Simulation summary

## In$_3$Al$_2$As$_5$ (Cm, no. 8)
LDA results
remark: doubtful: the gap is so narrow that the bands may be inverted
direction-averaged hole mass m$_h$ (harmonic mean): 0.058 mₑ

## Sb$_2$S$_3$ (antimony trisulfide), atomically thin sheet, ε$_{biax}$ = -1% in plane
PBEsol results
electron affinity: 5.00 eV

## InAlSeTe (P3m1, no. 156), +0.8% (0001) biaxial strain
LDA results
direction-averaged hole mass m$_h$ (harmonic mean): 0.269 mₑ
strain energy per atom: 0.987 meV per atom
direction-averaged in-plane stress σ$_{ip}$ (positive for tension): 0.672 GPa

## MgSiO$_3$ (magnesium metasilicate) (R32, no. 155)
MACE-MPA-0+D3(BJ) (machine-learned potential) results
volume: 8.7 Å³ per atom
experiment: MgSiO3 (Pbca): volume 10.41 Å³/atom (diffraction)

## Pt5SSe6Te3 (P3m1)
r2SCAN+rVV10 results
remark: doubtful: it includes the strain energy of another functional's geometry
formation energy per atom: -0.41 eV per atom

## Be$_2$GaN$_2$Cl (P-6m2, no. 187)
MS2 results
volume: 10.0 Å³ per atom

## Zn$_4$SiS$_6$ (Cc, no. 9)
PBEsol results
formation energy per atom: -0.71 eV per atom

## NiCoSi$_2$ (P4/mmm, no. 123)
TPSS results
formation energy per atom: -0.44 eV per atom

## rhombohedral barium titanate
PBEsol+U results
E − E(P4mm): -0.15 meV per atom

## In$_3$GaP$_4$ (Cm, no. 8), -0.75% (001) biaxial strain
PET-OMat-S (machine-learned potential) results
volume: 24.8 Å³ per atom

## W$_4$GaS$_8$ (F-43m, no. 216), -0.75% (001) biaxial strain
PET-OMAD-S (machine-learned potential) results
volume: 17.2 Å³ per atom

## Co (cobalt) (Fm-3m, no. 225), +0.75% uniaxial strain parallel to [111]
PBE results
magnetization M: 1.66 μ_B/atom
experiment: unstrained Co (fcc, Fm-3m): saturation moment per atom 1.7 μB (bulk phase value)

## Y3Sc2GaN6 (P3m1)
PBEsol results
density: 5.684 g/cm³
avg. NN distance r$_{NN}$: 2.300 Å
length of lattice vector a: 3.293 Å
c-axis lattice parameter: 15.87 Å
⟨d$_{NN}$⟩ (Ga site, 6-fold coordination): 2.226 Å

## Pt$_3$Al$_4$ (C2/m, no. 12)
PBEsol results
density of electronic states g(E) within roughly 0.2 eV on either side of the Fermi level: 0.370 states/eV per atom

## Rb$_2$KNbO$_8$ (I-42m, no. 121)
MACE-MPA-0 (machine-learned potential) results
volume: 17.3 Å³ per atom

## Li$_2$CuP (Fm-3m, no. 225)
PBEsol results
density: 3.769 g/cm³
avg. NN distance r$_{NN}$: 2.494 Å
length of lattice vector a: 5.759 Å
⟨d$_{NN}$⟩ (P site, 8-fold coordination): 2.494 Å

## In$_5$Al$_3$N$_8$ (C2/m, no. 12)
PBEsol results
direction-averaged hole mass m$_h$ (harmonic mean): 0.681 mₑ

## Al$_3$Ge (P6$_3$/mmc, no. 194)
r²SCAN results
density of electronic states g(E) within roughly 0.2 eV on either side of the Fermi level: 0.426 states/eV per atom

## Li3V6O16 (Pm)
r²SCAN results
calculated E$_g$ sampled on the k-grid (possibly larger than the full-zone gap, set to 0 when less than 0.1 eV): 0.00 eV

## cubic strontium fluoride
r²SCAN results
volume: 16.2 Å³ per atom
experiment: volume 15.54 Å³/atom (diffraction)

## HfZrCrN$_3$ (I4mm, no. 107), cell parameters taken from HfZrTiN$_3$
r²SCAN results
calculated band gap E$_g$: 0.00 eV

## PbGe (F-43m), at 4 GPa
LDA results
length of lattice vector a: 6.106 Å
density: 8.163 g/cm³
avg. NN distance r$_{NN}$: 2.644 Å
⟨d$_{NN}$⟩ (Pb site, 4-fold coordination): 2.644 Å

## SeS$_2$ (selenium disulfide) (C2, no. 5), -1% (010) biaxial strain
r2SCAN+rVV10 results
volume: 25.2 Å³ per atom

## Ag$_{10}$Cu$_2$Sn$_3$Sb (Pm, no. 6), -0.8% uniaxial strain parallel to [010]
r²SCAN results
volume: 18.2 Å³ per atom

## TaSbO$_5$ (Pm, no. 6), under biaxial strain of -4.5% in the (001) plane, other dimensions fixed
SevenNet-l3i5 (machine-learned potential) results
remark: doubtful
strain energy per atom: 64.47 meV per atom
direction-averaged in-plane stress σ$_{ip}$ (positive for tension): -13.66 GPa

## phenacite-type germanium nitride, initially P63/m
LDA results
formation energy per atom: -0.42 eV per atom
experiment: Ge3N4 (phase not stated): formation enthalpy -15.1 kcal/mol (298 K)

## W2CSi (R-3m), at 1.5 GPa
r²SCAN results
volume: 12.5 Å³ per atom

## HfZr$_2$TiO$_8$ (I-4, no. 82), +1% uniaxial strain parallel to [001]
PBE results
direction-averaged hole mass m$_h$ (harmonic mean): 1.589 mₑ

## KRbCr$_2$O$_3$ (R-3m, no. 166), P = 3 GPa
LDA results
volume: 19.0 Å³ per atom

## corundum-type titanium(III) oxide (R-3c, no. 167), +1.5% [0001] uniaxial strain, lateral dimensions fixed
PBEsol results
strain energy per atom: 2.199 meV per atom
uniaxial stress σ (positive in tension): 4.875 GPa

## V2HfSi (Fm-3m)
PBEsol results
remark: doubtful
density of electronic states g(E) within roughly 0.2 eV on either side of the Fermi level: 0.965 states/eV per atom
average Fermi velocity: 1.904 10⁵ m/s

## InGa$_3$SeS$_3$ (P3m1, no. 156)
optB88-vdW results
direction-averaged hole mass m$_h$ (harmonic mean): 0.271 mₑ